| compound | symmetry | case | measured | method | V/N [Å^3/atom] |
|---|---|---|---|---|---|
| LiAlO2 | I-42d | I-42d order | LiAlO2 (P41212): volume 10.43 Å³/atom (345 K, diffraction) | HSE06 | 10.1 |